HSE06 predicts that high-pressure rhombohedral ClKO3 (remark: doubtful: it relaxed to a cell whose proportions differ from the given one's by over 8%) has a volume of 17.2 Å³/atom. Experimentally, ClKO3 (P21/m) has a volume of 17.05 Å³/atom (diffraction).

HSE06 gives InHfSb (space group P4/nmm) a volume of 24.1 Å³/atom.

r²SCAN predicts that Ir2La2Zn (space group Immm, #71) has a volume of 22.0 Å³/atom.

r2SCAN+rVV10 gives Al3InO6 (space group Cm, #8) a volume of 10.5 Å³/atom.

PBEsol predicts that zinc-blende GaSb (under biaxial strain of +3% in the (110) plane) has a volume of 29.8 Å³/atom.

r2SCAN+D3(BJ)-ATM gives MgBi2HfO6 (space group R3) a volume of 13.4 Å³/atom.

r²SCAN gives B2EuIr3 (space group P6/mmm, #191) a volume of 13.6 Å³/atom.

r²SCAN predicts that Mg3O8Sb2 (space group R-3m, #166) has a volume of 11.9 Å³/atom.